formula  space group  case  functional  remark  result  experimental value
rhombohedral Al$_5$ScN$_6$  R3  -  SevenNet-l3i5+D3(BJ) (machine-learned potential)  -  polycrystalline shear modulus in the Voigt-Reuss-Hill approximation 92.78 GPa; VRH Young's modulus 238.3 GPa; C$_{11}$ 330.6 GPa; C$_{12}$ 150.8 GPa; C$_{13}$ 118.9 GPa; C$_{33}$ 245.8 GPa  -
hcp Fe  -  +2.25% biaxial strain in the (10-10) plane  GGA-PBE  doubtful  c lattice constant 3.973 Å; density 8.836 g/cm^3; average nearest-neighbor distance ⟨d$_{NN}$⟩ 2.439 Å; minimum first-shell coordination distance d$_{min}$ of Fe 2.439 Å; first-shell Fe bond distance (max.) 2.514 Å; relative change in the (10$\bar{1}$0) interplanar spacing -1.272 %  unstrained Fe (α, bcc, Im-3m): density = 7.87 g/cm³ (298 K)
tetragonal CaLi$_2$SiO$_4$  I$\bar{4}$2m  at 7.5 GPa  SCAN  -  computed energy gap 6.61 eV  -
orthorhombic BaK$_2$Si$_4$  Ima2  +2.4% uniaxial strain along [010], other dimensions held  GGA-PBE  -  computed energy gap 1.22 eV  -
Li4Cl3Br  C2/m  -1.2% biaxial strain in the (010) plane  r²SCAN  -  computed energy gap 6.67 eV  -
hexagonal Sn  P6$_3$/mmc  -  GFN1-xTB (tight binding)  without LO-TO splitting  highest phonon wavenumber at q = 0 (without LO–TO splitting) 220 cm^-1  Sn (β-Sn, I41/amd): highest zone-centre phonon = 132.5 cm⁻¹ (Γ5 mode, neutron scattering)
trigonal TiSiC$_2$  P3m1  +1% biaxial strain in the (0001) plane  r²SCAN  without LO-TO splitting  highest phonon wavenumber at q = 0 (without LO–TO splitting) 835 cm^-1  -
monoclinic PdPt$_3$GeSi$_3$  Pm  -1% biaxial strain in the (100) plane  GGA-PBE  -  a 5.749 Å; length of lattice vector b 3.585 Å; c lattice constant 6.039 Å; density 11.32 g/cm^3; average nearest-neighbor distance ⟨d$_{NN}$⟩ 2.461 Å; minimum first-shell coordination distance d$_{min}$ of Ge 2.520 Å  -
tetragonal RuHfSr$_2$O$_6$  I4/m  +2% biaxial strain in the (100) plane  SevenNet-0 (machine-learned potential)  -  cell volume per atom 13.5 Å³/atom  -
trigonal Zn$_2$CdMg$_3$O$_6$  P3m1  -  r²SCAN+D4  -  hole effective mass (harmonic mean over directions) 1.276 m₀  -
Ta3VN4O4  Cm  +1.5% uniaxial strain along [010]  r²SCAN  -  cell volume per atom 13.1 Å³/atom  -
trigonal ZnCdMg$_2$O$_4$  P3m1  +2% biaxial strain in the (11-20) plane, other dimensions held  GGA-PBEsol  -  average nearest-neighbor distance ⟨d$_{NN}$⟩ 2.018 Å; minimum first-shell coordination distance d$_{min}$ of O 1.978 Å; first-shell O bond distance (max.) 2.236 Å  -
cubic Ni$_4$Mn$_3$MgLi$_8$  P$\bar{4}$3m  -  GGA-PBE  -  largest atomic spin magnetic moment 3.610 Bohr magnetons  -
trigonal Sn$_4$GeSe$_{10}$  P$\bar{3}$m1  +2.4% uniaxial strain along [1-100]  PBE+D3(BJ)  -  E$_{strained}$ − E$_{unstrained}$ 3.726 meV per atom; axial stress under uniaxial loading (tensile positive) 2.024 GPa  -
PtTaS$_4$  -  ultrathin sheet, +4.5% biaxial strain in its plane  GGA-PBE  -  work function φ 5.41 eV  -
monoclinic Ge$_5$Si$_{11}$  Pm  +1% biaxial strain in the (001) plane, other dimensions held  r²SCAN  -  electron band mass 0.27 m₀  -
tetragonal TiZrHf$_2$S$_8$  I$\bar{4}$2m  -  SevenNet-0 (machine-learned potential)  without LO-TO splitting  highest phonon wavenumber at q = 0 (without LO–TO splitting) 348 cm^-1  -
RbLaS2  #166  uniaxial strain ∥ [0001]: +0.8%  GGA-PBEsol  -  frequency of the lowest Γ-point optical mode (negative values denote imaginary frequencies) 67.38 cm^-1; average ε$_∞$ 4.813; orientationally averaged refractive index in the long-wavelength limit 2.194; double refraction (n$_e$ − n$_o$) -0.270  -
Ni3PdGe4  Pm  +3% shear strain between [001] and [010]  GGA-PBEsol  -  average nearest-neighbor distance ⟨d$_{NN}$⟩ 2.361 Å; minimum first-shell coordination distance d$_{min}$ of Ge 2.300 Å; first-shell Ge bond distance (max.) 2.849 Å  -
InAlPAs  Pmn21  -  PET-OMat-S (machine-learned potential)  -  cell volume per atom 24.8 Å³/atom  -
rhombohedral Hg$_2$SSe  R$\bar{3}$m  -  PET-OMat-S (machine-learned potential)  -  cell volume per atom 23.1 Å³/atom  -
monoclinic PbGeCO$_6$  P2  -  GGA-PBE  -  cell volume per atom 14.3 Å³/atom  -
hexagonal HgAu  P6$_3$/mmc  -  PET-OMAD-S (machine-learned potential)  -  C$_{11}$ 79.47 GPa; C$_{12}$ 80.51 GPa; C$_{13}$ 67.75 GPa; C$_{33}$ 186.5 GPa; C$_{44}$ 22.24 GPa  -
fluorite-type ScH$_2$  -  -  r²SCAN  -  cell volume per atom 9.1 Å³/atom  volume = 9.12 Å³/atom (diffraction)
IrNiGeSi  Pmc21  +3.6% uniaxial strain along [001]  GGA-PBEsol  -  cell volume per atom 13.7 Å³/atom  -
tetragonal Ta$_2$SrCaO$_6$  P4/mmm  -  GGA-PBE  -  heat of formation -2.90 eV atom⁻¹  -
rhombohedral NbAlCr$_2$Se$_6$  R3  +1.5% biaxial strain in the (0001) plane, other dimensions held  r²SCAN  -  magnetization M 0.40 μ_B/atom  -
hexagonal Al$_2$B$_2$As$_3$P  P$\bar{6}$m2  -  r²SCAN+D3(BJ)  -  heat of formation 0.37 eV atom⁻¹  -
Co2Ni2SiGe3  Pm  -1% uniaxial strain along [010]  GGA-PBEsol  -  cell volume per atom 12.6 Å³/atom  -
MgAl2H8  -  sheet  HSE  -  E$_{vac}$ − E$_{CBM}$ 2.69 eV  -
monoclinic NiMgO$_2$  C2/m  -  r²SCAN  not the ground state  hole effective mass (harmonic mean over directions) 1.855 m₀; largest atomic spin magnetic moment 1.657 Bohr magnetons  -
HfO2  Pca21  -0.8% uniaxial strain along [010]  GGA-PBEsol  without LO-TO splitting  highest phonon wavenumber at q = 0 (without LO–TO splitting) 743 cm^-1  unstrained HfO2 (P21/c): highest zone-centre phonon = 773 cm⁻¹ (Raman scattering)